crystal & symmetry & case & theory & remark & result & observed \\
\hline
La₄Ni₆Au₂SiGe₇ & No. 121 & +2% biaxial strain parallel to (001) & r2SCAN & doubtful & strain energy E_s 7.022 meV atom⁻¹ & - \\
Cs2CoF6 & Fm-3m & - & HSE06 & - & highest spin moment of any atom 0.992 μB & - \\
SiS₂ (silicon disulfide) & No. 137 & - & r2SCAN+D3(BJ) & - & calculated lowest direct bandgap 2.328 eV & - \\
InMnGe & No. 129 & - & PBEsol & - & K_0 92 GPa & - \\
Co₂LiSi & No. 225 & - & PBEsol & - & formation energy -0.5 eV/atom & - \\
ordered InAs₀.₇₅Sb₀.₂₅ & No. 115 & - & PBEsol & - & formation energy -0.2 eV/atom & - \\
Au₂AgCu₂In & No. 187 & - & r2SCAN & doubtful: two programs disagree under PBEsol & reflectance at 589 nm 49.27 %; extinction coefficient at 589 nm 2.428; real part of the complex refractive index at 193 nm 1.330 & - \\
post-perovskite MgGeO3 & Cmcm & -0.5% biaxial strain in the (001) plane & HSE06 & - & calculated band-gap energy 4.8 eV & unstrained MgGeO3 (Pbca): optical gap = 5.68 eV (polycrystal, 295 K, diffuse reflectance) \\
La₄SnAsTe₂ & No. 10 & - & BEEF-vdW & - & calculated band-gap energy 0.0 eV & - \\
Mn2CuGe & P4/mmm & spins up-down-up-down & PBEsol & - & highest spin moment of any atom 2.565 μB; energy difference ΔE with respect to the FM-initialised solution 133.9 meV per Mn atom; density of states within about 0.4 eV of the Fermi energy 0.930 states/eV per atom & - \\
Al₇NAs₆ & No. 160 & - & r2SCAN & - & theoretical density 3.688 g/cm³; mean nearest-neighbor separation 2.331 Å; cell parameter a 3.902 Å; c-axis lattice parameter 66.84 Å; average Al-site bond length (first coordination sphere) 2.387 Å & - \\
CrRuBr6 & C2/m & - & r2SCAN+rVV10 & - & formation energy -0.8 eV/atom & - \\